* Mn3InN [Pm-3m]: DFT-PBE average volume per atom 12 Å³/atom
* MgNd2Cu2 [P4/mbm]: DFT-PBEsol average volume per atom 22 Å³/atom [lab value: volume = 23.26 Å³/atom (diffraction)]
* Gd2TlSi3 [Fddd]: PBE+U average volume per atom 22 Å³/atom
* Hf2ZrCN2 [C2], Imm2 order: PET-OMat-S (machine-learned potential) average volume per atom 12 Å³/atom
* Ge3Si2 [R3m], biaxially strained by -0.8% in the (0001) plane: PET-OMAD-S (machine-learned potential) average volume per atom 21 Å³/atom
* SiGe [P3m1]: GFN1-xTB (tight binding) average volume per atom 23 Å³/atom
* SiMo4Ge7 [Pm], biaxially strained by -0.5% in the (001) plane: rev-vdW-DF2 average volume per atom 16 Å³/atom
* In4Ga2P3Sb3 [Cm], biaxially strained by +0.8% in the (001) plane: DFT (LDA) average volume per atom 27 Å³/atom
* Cd6S3Te2Se [P31m]: revPBE+D3 average volume per atom 28 Å³/atom
* Fe3MnPt3Ni [P2/m]: DFT-PBEsol average volume per atom 13 Å³/atom
* YScN2 [P-3m1]: DFT-PBEsol average volume per atom 13 Å³/atom
* Nb3Au [Pm-3n]: DFT-PBEsol average volume per atom 17 Å³/atom [lab value: volume = 17.73 Å³/atom (diffraction)]
* orthorhombic barium metatitanate, biaxially strained by -1.2% in the (100) plane: DFT-PBE average volume per atom 13 Å³/atom [lab value: unstrained BaTiO3 (Amm2): volume = 12.85 Å³/atom (diffraction)]
* stannite-type copper zinc tin selenide, biaxially strained by +4.5% in the (001) plane: DFT-PBEsol average volume per atom 24 Å³/atom [lab value: unstrained Cu2ZnSnSe4 (I-42m): volume = 22.93 Å³/atom (diffraction)]
* Cr [Im-3m], at 6 GPa: DFT (LDA) average volume per atom 11 Å³/atom [lab value: Cr (Im-3m) at ambient pressure: volume = 11.99 Å³/atom (diffraction)]
* IrCoNi2Si8 [Cm]: SevenNet-0 (machine-learned potential) average volume per atom 14 Å³/atom